Cs4K2PSb (#187), +1% uniaxial strain along [0001] by DFT (r2SCAN) → CBM effective mass 0.20 m_e
C6H8N2 (#14) by TASK → harmonic average of the effective mass of holes over crystal directions 1.877 m_e
Ta4W3Ru (Fmmm) by DFT (r2SCAN) → ρ 17.23 g/cm³, average nearest-neighbor distance 2.777 Å, unit-cell parameter a 6.425 Å, lattice parameter b 9.087 Å, cell parameter along the c axis 18.17 Å
Cs3LuF6 (Fm-3m), on the lattice of Cs3ScF6 by hybrid DFT (HSE06) → theoretical VBM–CBM gap 7.7 eV
AlSb5Y4 (#87) by MACE-MPA-0 (machine-learned potential) → frequency of the lowest Γ-point optical mode (negative values denote imaginary frequencies) -151.7 cm⁻¹
Ba2TlNbO6 (Fm-3m) by mTASK → CBM effective mass 0.29 m_e
AlNbW2 (#123), P4/mmm order with 67% unlike pairs by r²SCAN+SOC → DOS within ~0.4 eV of EF 0.644 states/eV per atom, ΔE vs. I4/mmm order -74.06 meV per atom
Ag3NO3Se (#161), +1% uniaxial strain along [1-100] by DFT (r2SCAN) → theoretical VBM–CBM gap 0.9 eV
C6GeSi5Sn2 (#160), at 5 GPa by DFT (PBEsol) → theoretical VBM–CBM gap 0.0 eV
BaGe4O9 (#150), +1.6% biaxial strain in the (11-20) plane by rigid-ion Morse (force field) → cell volume per atom 14 Å³ per atom [lab value: unstrained BaGe4O9 (P3): volume = 13.17 Å³/atom (diffraction)]
Hf6CO2 (P-31m) by hybrid DFT (HSE06) → cell volume per atom 16 Å³ per atom
Br4CN2S3 (#33) by r²SCAN+D3(BJ) → unit-cell parameter a 7.589 Å, lattice parameter b 12.37 Å, cell parameter along the c axis 10.11 Å, ρ 3.192 g/cm³, average nearest-neighbor distance 1.892 Å, shortest Br–X distance (X in the first shell) 2.216 Å
In3Ga4SbAs6 (R3m) by PET-OMat-S (machine-learned potential) → shear modulus (VRH average) 28.14 GPa, isotropic Young's modulus in the Voigt–Reuss–Hill (VRH) scheme 71.24 GPa, elastic tensor component C11 92.29 GPa, elastic tensor component C12 31.63 GPa, elastic tensor component C13 26.34 GPa, elastic tensor component C33 103.1 GPa
FeRhPd2 (P4/mmm), on the lattice of FeRhNi2 by v2-sregTM → magnetic moment per atom 1.1 μB/atom
Cs2UO4 (I4/mmm) by r²SCAN+D3(BJ) (remark: without LO-TO splitting) → top zone-centre optical mode 670 cm⁻¹
Li2Si3O7 (Pbcm), +0.8% uniaxial strain along [100] by hybrid DFT (HSE06) → cell volume per atom 12 Å³ per atom [lab value: unstrained Li2Si3O7 (Pbcm): volume = 11.95 Å³/atom (298 K, diffraction)]
HfTi2Cr2N5 (R3m), +0.8% biaxial strain in the (0001) plane by HSE12 → cell volume per atom 10 Å³ per atom
LaO6Sc3 (#44) by SCAN → theoretical lowest direct bandgap 4.136 eV
Mn4PbSc4Si3 (#107), spins alternating (101) planes by DFT (PBEsol) → magnetic moment per atom 0.0 μB/atom
HfS6SnV (#156), spins ferromagnetic by rev-vdW-DF2 → largest single-site spin moment (m_max) 1.124 Bohr magnetons
Sr3Bi2Se4Te2 (R-3m) by DD-RSH-CAM+SOC → theoretical lowest direct bandgap 0.548 eV
BiCd2Cs2P (#99) by DFT (PBEsol) → enthalpy of formation -0.3 eV per atom
MoPt4Si6W (#6), -3% biaxial strain in the (001) plane, other dimensions held by OFR2 → DOS within ~0.4 eV of EF 0.204 states/eV per atom
BTi (#62) by DFT (r2SCAN) → unit-cell parameter a 6.104 Å, lattice parameter b 3.047 Å, cell parameter along the c axis 4.556 Å, ρ 4.599 g/cm³, average nearest-neighbor distance 2.080 Å, shortest Ti–X distance (X in the first shell) 2.349 Å [lab value: a = 6.12, b = 3.06, c = 4.56 Å (diffraction, on the paper's own axes), density = 4.56 g/cm³ (orthorhombic, theoretical density)]
Sb2TeO6 (Ccce) by DFT (LDA) (remark: doubtful: it includes the strain energy of another functional's geometry) → enthalpy of formation -1.3 eV per atom
Ru5RhCo10 (C222) by DFT (PBEsol) → cell volume per atom 11 Å³ per atom
NiSb4Te7 (#164), at 8 GPa by r²SCAN+rVV10 → cell volume per atom 26 Å³ per atom
Ba4Ta2O9 (P63/m), +1.2% uniaxial strain along [1-100] by DFT (r2SCAN) → energy difference ΔE with respect to the unstrained lattice 0.811 meV per atom, axial stress under uniaxial loading (tensile positive) 1.174 GPa
BiInPd2Sn (#12) by DFT (PBEsol) → DOS within ~0.2 eV of EF 0.425 states/eV per atom, shear modulus (VRH average) 25.24 GPa, isotropic Young's modulus in the Voigt–Reuss–Hill (VRH) scheme 69.28 GPa, Poisson's ratio from the Hill-averaged bulk and shear moduli 0.372, isotropic aggregate VP 3.548 km s⁻¹, transverse elastic wave velocity in the polycrystal 1.600 km s⁻¹
Cu2HgSnS2Te2 (Fmm2) by MACE-MPA-0 (machine-learned potential) → cell volume per atom 26 Å³ per atom
Ru2Y3Zn4 (#12), +1% biaxial strain in the (001) plane by optB88-vdW → DOS within ~0.2 eV of EF 0.606 states/eV per atom
Fe4GaGeNi2 (#115) by r²SCAN-L → magnetic moment per atom 1.3 μB/atom